Simulation summary

Task: estimate the DFT (r2SCAN) result for Hf12CsB27 [P-3m1, No. 164].
Answer: E_form -0.90 eV per atom

Task: estimate the DFT (r2SCAN) result for the monazite-type LaAsO4(110) surface.
Answer: ionisation energy I at the semilocal level 7.62 eV and χ (semilocal DFT) 2.48 eV

Q: What does the study of doping limits (r2SCAN+rVV10, against HSE06's band edges) give for Al2MgTe4 [I-4, No. 82]?
A: The lowest Fermi level attainable by p-type doping, referenced to the VBM is 0.76 eV, the n-type dopability limit below the conduction-band minimum (CBM) is 0.73 eV and the lower of the two doping limits, each measured into the gap from its band edge is 0.73 eV.

Task: estimate the DFT (r2SCAN) result for MgLi2F4 [P4_122, No. 91].
Answer: E_form -3.44 eV per atom

Task: estimate the DFT (r2SCAN) result for GdGe39AsTe7Se32 [P1, No. 1] (remark: the magnetic order is undecided).
Answer: magnetic moment 0.09 μ_B/atom

Q: What does DFT (r2SCAN) give for tetragonal YSi2 (elements: metals) (remark: another defect is cheaper)?
A: The formation energy of the most stable exchange antisite pair is 4.33 eV.

Task: estimate the hybrid DFT (HSE06) result for CuGaSiSe4 [I-4].
Answer: atomic volume 23.6 Å3/atom

Q: What does r2SCAN+rVV10 give for GaZn3NaS5 [P2_13, No. 198]?
A: The magnetic moment is 0.00 μ_B/atom.

Q: What does r2SCAN+rVV10 give for Y6C5 [C2/m, No. 12] (non-spin-polarized)?
A: The E_form is -0.40 eV per atom.

Q: What does r2SCAN+U give for Ga2MnO4 [R-3, No. 148]?
A: The atomic volume is 13.8 Å3/atom.

Q: What does a learned potential, on a structure that the potential relaxed and DFT didn't give for VB2 [I41/amd]?
A: The mean atomic volume of the structure optimised with a machine-learned potential and not with DFT is 7.75 Å3/atom, the E_f (MLIP energy and geometry, not DFT-relaxed) is -0.710 eV per atom and the ΔE_MLIP vs. competing phases (MLIP-relaxed, not DFT-relaxed) is 12 meV atom⁻¹.
Measurements on VB2 (P6/mmm) find a volume of 7.82 Å³/atom (diffraction) and a formation enthalpy of -203.67 kJ/mol, or -0.70363 eV/atom (298 K).

Q: What does hybrid DFT (HSE06) give for Zn4Mg15O19 [P6_3, No. 173]?
A: The atomic volume is 11.8 Å3/atom.